Calculated properties

Compound	Symmetry	Case	Theory	Remark	Result	experiment
Bi3In2Sb	#187	-	r2SCAN+rVV10	-	cell volume per atom 30.0 Å3/atom	-
In2RhS4	#74	In_i^{0}, 28-atom cell, chemical potentials of the pure elements	GGA-PBEsol	-	E_form 0.88 eV	-
BiClO2Sr(010) surface	#11	film thickness 4.2 Å	HSE06	-	γ_surf 0.41 J m-2	-
4Ha-Se2Ta	-	two-dimensional crystal, 1-layer	HSE06+D3(BJ)	-	computed bandgap 0.00 eV	bulk Se2Ta (P63/mmc): band gap 0 eV (a metal, no gap)
CoGe2IrTa2	#26	-	PET-OMat-S (machine-learned potential)	-	cell volume per atom 15.0 Å3/atom	-
Hg2NiO6Te	#148	Cd_Hg, 1/8 substitution	r²SCAN	not the ground state	total spin moment m_s of the cell 8 Bohr magnetons; max. atomic spin moment m_s 1.705 Bohr magnetons	-
AsGa3InP3(11-20) surface	#160	film thickness 5.9 Å	GGA-PBEsol	-	computed bandgap 0.35 eV	-
VRu3Te6	R-3	-	PET-OMat-S (machine-learned potential)	-	incompressibility 78 GPa	-